Computed values

DFT (PBEsol) gives LaMoN3 (C2/c) a formation energy per atom of -0.97 eV/atom. r2SCAN meta-GGA predicts that Cs2IF (R-3m, no. 166) has a shear elastic modulus of 6 GPa and a tensile modulus of 16 GPa. r2SCAN meta-GGA gives IrPdLa2O6 (C2/m, no. 12) a magnetic moment per atom of 0.00 μB per atom. r2SCAN meta-GGA gives HfCoYN3 (Pnma, no. 62) a formation energy per atom of -1.33 eV/atom. r2SCAN meta-GGA predicts that CmCoAl (Imma, no. 74) has a shear elastic modulus of 51 GPa and a tensile modulus of 128 GPa. r2SCAN meta-GGA gives a (01-12) slab of SnAg6F12 (R-3, no. 148) a work function of 6.47 eV. r2SCAN meta-GGA gives GaLaSr2S5 (P-1, no. 2) a formation energy per atom of -1.98 eV/atom. r2SCAN+U gives KCuNiF6 (P2/m) a formation energy per atom of -2.24 eV/atom. r2SCAN+rVV10 predicts that IrI2Br2 (Immm, no. 71) has a magnetic moment per atom of 0.00 μB per atom. HSE06 hybrid DFT gives AlAsO4 (C2221, no. 20) an atomic volume of 16.1 A^3/atom. As measured, AlAsO4 (P3121) has a volume of 13.63 Å³/atom (293 K, diffraction). r2SCAN meta-GGA gives the (331) surface of K2GeH6 (Fm-3m) a γ_surf of 0.15 J/m^2. r2SCAN+U predicts that Ga2CrO5 (P63/mmc) (remark: the magnetic order is undecided) has a magnetic moment per atom of 0.25 μB per atom. r2SCAN meta-GGA predicts that Ti7Co5B6 (P6/mmm) has a shear elastic modulus of 114 GPa and a tensile modulus of 285 GPa. r2SCAN meta-GGA gives MoAlCN (P63mc) a formation energy per atom of -0.57 eV/atom. r2SCAN+rVV10 predicts that BiW (P3m1, no. 156) has an atomic volume of 25.7 A^3/atom. r2SCAN meta-GGA gives LaBaSbO5 (P-1, no. 2) an atomic volume of 16.3 A^3/atom. r2SCAN+rVV10 gives MgSi2Se5 (C2/m, no. 12) an atomic volume of 25.6 A^3/atom. r2SCAN+rVV10 gives OsScBa4Li2O6F6 (I4/mmm, no. 139) a maximum local moment m_max of 1.28 μB, a spontaneous magnetization of 0.00 T and a ferromagnetic stabilization energy relative to the lowest competing magnetic order of -58 meV per magnetic atom. r2SCAN meta-GGA gives AlScMgSiN4 (Pc, no. 7) a calculated density of 3.29 g/cm3, an E_compound − E_competing phases of 100 meV/atom and a cohesive energy of the solid of 5.68 eV/atom. r2SCAN+U gives SrMnWO6 (P6322) an atomic volume of 13.4 A^3/atom. r2SCAN meta-GGA gives a (102) slab of Ni2CoV3Si3 (Amm2, no. 38) a γ_surf of 2.34 J/m^2. r2SCAN+DMFT at 600 K with a fixed double counting, paramagnetic gives Sn2Mn3Ti3 (Pn-3m, no. 224) (double counting: fixed, bands: r2scan, kelvin: 600) a paramagnetic DMFT band gap of 0.0 eV, a long-lived local magnetic moment (DMFT) of 1.91 μB and an instantaneous local moment (DFT+DMFT) of 2.68 μB. r2SCAN+rVV10 predicts that ErH6B (P-1, no. 2) (remark: 4f levels left out) has a calculated band gap of 2.54 eV. r2SCAN meta-GGA gives Ge3MoN4 (Pnc2) an atomic volume of 13.1 A^3/atom.